DFT results

BaCu2S2 [C2/m] by r2SCAN meta-GGA => volume per atom 21.2 Å³ per atom; vs lab value: BaCu2S2 (Pnma): volume 19.67 Å³/atom (diffraction)
CsRh2Sb2 [I4/mmm] by r2SCAN+rVV10 => volume per atom 27.3 Å³ per atom
MgO [P63/mmc, #194] by r2SCAN meta-GGA => bulk modulus K 165 GPa; vs lab value: MgO (phase not stated): bulk modulus 165.6 GPa (100 K, isothermal)
PbPtRuTh2 [Pmc21, #26] by r2SCAN meta-GGA => net magnetization 0.00 Bohr magnetons per atom
AlSb:Zn (N_Zn = 10^20.62 cm⁻³, T_growth = 700 °C, anion share = 0.75) by HSE (33% exact exchange) defect energies in mass action => log₁₀ of the free-hole density nh in cm⁻³ 20.27, μ − μ_sat 0.160 eV
(001) Pb2Pd2Ge surface [I4/mmm, #139] by r2SCAN+rVV10 => work function 4.07 eV
(001) ordered CuAlSe0.5S1.5 surface [C2, #5], against: water by HSE06, with the vacuum from r2SCAN+rVV10 => HSE06 ionisation potential (IP) 6.21 eV, HSE06 electron affinity 3.26 eV
PaAcO4 [R-3m, #166] by r2SCAN+rVV10 => computed VBM–CBM gap 3.56 eV
Th2CsN3 [P-3m1, #164] by r2SCAN+rVV10 => volume per atom 20.4 Å³ per atom
TaReO6 [C2] by r2SCAN+rVV10 => formation energy -2.27 eV per atom
SnSe, doped with 10^18.8 cm⁻³ Na, grown at 400 °C with anion share 1 by VASP (PBEsol with hybrid band edges) => log₁₀ of the free-hole density nh in cm⁻³ 18.88, acceptor ionization energy 0.00163 eV, log10 of the compensating charge concentration in cm⁻³ 12.87, μ − μ_sat -0.269 eV
LaCuBiSb [P4/nmm] by r2SCAN meta-GGA => net magnetization 0.00 Bohr magnetons per atom
10 µm of 3C-C, doped to 5e15 cm⁻³ by PBE electron-phonon scattering with PBE bands corrected to HSE06, in an energy-diffusion equation => electron drift velocity at the onset of breakdown 1.77 10⁷ cm/s
B1 CrN by HSE06 hybrid DFT => computed VBM–CBM gap 1.45 eV
carbon in +2%-strained Al16Ga28In4N48 by HSE (32% exact exchange) with Kumagai-Oba charge correction => depth of the (+/−) level 0.434 eV, defect correlation energy U 1.09 eV, E_opt 0.747 eV
AlGaO3 [R3c, #161] by r2SCAN meta-GGA => volume per atom 9.0 Å³ per atom
(213) YbCs2I2Br2 surface [I4/mmm, #139] by r2SCAN+rVV10 (remark: perhaps lowered by a distortion) => surface energy γ 0.28 J m-2
Bi2La [I4/mmm, #139] by r2SCAN+rVV10 => volume per atom 37.0 Å³ per atom
anion-first MgCdTe2/In2AsSb interface with In2AsSb under +0% strain by HSE06 with PBE spin-orbit shift and PBE potential alignment (remark: positive if it keeps its carrier in the second material) => offset between the valence band maxima 0.559 eV, ΔEc 1.59 eV
SrBaSb [I4/mmm, #139] by r2SCAN+rVV10 => net magnetization 0.00 Bohr magnetons per atom
Ta2Sb [P4/nmm, #129] by r2SCAN+rVV10 => formation energy -0.12 eV per atom
CdLaCsS3 [Cmcm, #63] by r2SCAN+rVV10 => net magnetization 0.00 Bohr magnetons per atom
BiTlO2 [P2/c, #13] by r2SCAN meta-GGA => density ρ 8.62 g/cm³, decomposition energy ΔEd (compound minus competing phases) 17 meV/atom, E_coh 3.57 eV per atom
Ba3P2 [R-3c, #167] by HSE06 hybrid DFT => computed VBM–CBM gap 1.48 eV